Simulation summary

## AuK3Ge4 [Pmmn, No. 59]
HSE06 results
calculated band gap: 1.29 eV

## C4H8N2O4 [C2/m]
OFR2 results
calculated band gap: 2.91 eV

## USbAs [P4/nmm, No. 129]
mBEEF results
calculated band gap: 0.00 eV

## Ta3As2 [P4/m, No. 83]
optB88-vdW+SOC results
calculated band gap: 0.00 eV

## Ru5Mo [Cmmm, No. 65]
PBEsol+DMFT results
calculated band gap: 0.00 eV

## TiGaInScO6 [R3, No. 146]
r2SCAN results
calculated band gap: 0.00 eV

## PbBPO5 [P3121], +1.2% biaxial strain in the (10-10) plane
r2SCAN results
calculated band gap: 4.95 eV

## CuNi2Rh4Co [P4mm, No. 99], constrained to the CoPt4Ni2Cu lattice
HSE06 results
calculated band gap: 0.00 eV

## InCuCoSb [P2/m, No. 10]
r2SCAN results
calculated band gap: 0.00 eV

## PdIrNi4Ge2 [P-4m2, No. 115]
HSE06 results
calculated band gap: 0.00 eV

## MoHf4N3 [P6_3/mmc, No. 194]
HSE06 results
calculated band gap: 0.00 eV

## Ga2AlAs3 [Cmc21], Cmc21 order with 56% unlike pairs
PBEsol results
calculated band gap: 0.87 eV

## Cu2CaO3 [Pmmn, No. 59], uniaxial [100] strain of +1.5%
PBEsol results
calculated band gap: 0.00 eV

## K3AlF6 [Fm-3m], +2% biaxial strain in the (001) plane, other dimensions held
GW (G0W0@r2SCAN) results
calculated band gap: 10.35 eV

## Hg2Cd2Te3S [P1, No. 1], -3% [001] uniaxial strain, lateral dimensions fixed
HSE06 results
calculated band gap: 0.76 eV

## UAsS [I4/mmm, No. 139]
N12 results
calculated band gap: 0.00 eV
experiment: UAsS (P4/nmm): band gap = 0 eV (a metal, no gap)